Task: estimate the DFT-r2SCAN result for Co2ZrGe2 in I4/mmm.
Answer: cell volume per atom 14.4 Å³/atom

Q: What does DFT (LDA) give for GaKS3 in Cmc21, no. 36?
A: The me* is 0.28 m_0.

Task: estimate the DFT-r2SCAN result for SnRh2Ba in R-3m, no. 166.
Answer: cell volume per atom 25.3 Å³/atom

Task: estimate the DFT-r2SCAN result for LuNaPoTe in R3m, no. 160 ((1,1) superlattice).
Answer: cell volume per atom 31.8 Å³/atom

Task: estimate the GAM result for InAgTe2 in I-42m, no. 121 (remark: doubtful).
Answer: total (electronic + ionic) dielectric constant 11.2
Measurements on InAgTe2 (I-42d) find a static permittivity of 8.1 (300 K, E perpendicular to [111]).

Task: estimate the DFT-r2SCAN result for Ag3Pt in C2/m, no. 12.
Answer: lowest optical phonon frequency at Γ (imaginary shown as negative) 75.15 cm^-1

Task: estimate the SevenNet-l3i5 (machine-learned potential) result for GaIrO4 in I41md, no. 109 (remark: without LO-TO splitting).
Answer: ω_max(Γ) 707 cm^-1

Task: estimate the DFT-r2SCAN result for InCsSe2 in C2/c, no. 15.
Answer: total (electronic + ionic) dielectric constant 8.8

Q: What does optB86b-vdW give for WMoSe3Te in P3m1?
A: The cell volume per atom is 21.7 Å³/atom.

Task: estimate the DFT-PBEsol result for Sc2Li2STe3 in C2, no. 5 (using the Li2In2STe3 cell parameters).
Answer: lowest optical phonon frequency at Γ (imaginary shown as negative) 42.48 cm^-1, average electronic part of the relative permittivity 6.008 and static refractive index n(0) averaged over directions 2.451

Q: What does TASK give for NaCl-type HgS?
A: The near-Fermi-level density of states (DOS, window half-width ≈ 0.2 eV) is 0.406 states/eV per atom and the mean magnitude of the group velocity on the Fermi surface is 5.231 10⁵ m/s.

Q: What does SevenNet-l3i5+D3(BJ) (machine-learned potential) give for InS in Fmm2, no. 42?
A: The lowest optical phonon frequency at Γ (imaginary shown as negative) is 29.71 cm^-1.

Task: estimate the DFT-PBEsol result for Zr4Ru in I4/m.
Answer: cell volume per atom 19.9 Å³/atom

Q: What does DFT-HSE06 give for CdZn2BeS4 in P-42m, no. 111?
A: The calculated bandgap energy is 3.35 eV.

Task: estimate the DFT-r2SCAN result for Hg2Zn3PbS5Se in Cm, no. 8.
Answer: me* 0.21 m_0

Task: estimate the PET-MAD-S 1.6 (machine-learned potential) result for B2AsP in Pmc21, no. 26.
Answer: cell volume per atom 12.7 Å³/atom

Task: estimate the DFT-PBEsol result for Ga4InNAs4 in R3m, no. 160.
Answer: cell volume per atom 21.1 Å³/atom

Q: What does DFT-PBEsol give for Cu2ZnMg2O5 in Imm2, no. 44?
A: The formation enthalpy is -1.47 eV per atom.

Q: What does DFT-HSE06 give for chalcopyrite AlAgSe2 (uniaxial [001] strain of +2%, laterally clamped)?
A: The calculated lowest direct bandgap is 2.267 eV, the energy difference ΔE with respect to the unstrained lattice is 1.974 meV per atom and the uniaxial stress (tension positive) is 1.343 GPa.
When unstrained AlAgSe2 (I-42d) is measured, the band gap is 2.7 eV (powder, diffuse reflectance).

Task: estimate the DFT-r2SCAN result for AlGaS2 in Pnma, no. 62.
Answer: reciprocal of the direction-averaged inverse hole effective mass 0.621 m_0

Q: What does WC give for Pt8La2SrBa in Immm, no. 71 (remark: doubtful: it includes the strain energy of another functional's geometry)?
A: The formation enthalpy is -0.80 eV per atom.

Task: estimate the DFT-PBEsol result for Mg2CdTe3 in Imm2, no. 44.
Answer: Γ-point frequency of the computational cell's topmost phonon branch 259.9 cm^-1

Task: estimate the DFT-r2SCAN result for MgCaBaTe3 in Cmcm, no. 63.
Answer: formation enthalpy -1.67 eV per atom

Task: estimate the DFT (LDA) result for Y2NiMg in P4/mmm (on the lattice of Y2NiZn).
Answer: calculated bandgap energy 0.00 eV